First-principles data

Within GGA-PBE, tetrataenite (NiFe) is found to have a cell volume per atom of 11.5 A^3/atom. Experiment gives it a volume of 11.49 Å³/atom (diffraction).
ordered Ta0.25Nb0.75As0.25P0.75 (space group Pmm2) (+0.75% [100] uniaxial strain) was studied in GGA-PBEsol, where its longest Ta bond length in the first coordination shell equals 2.543 Å and its average Poisson strain equals -0.235 %.
Ge3ZrSn2O9 (space group P-3m1) was studied in GGA-PBE (remark: without LO-TO splitting), where its maximum zone-center phonon frequency (no LO-TO splitting) equals 863 cm-1.
Within GGA-PBE, SnSi3O8 (space group C2) (+2% biaxial strain in the (001) plane) is found to have a calculated E_g (direct) of 3.475 eV.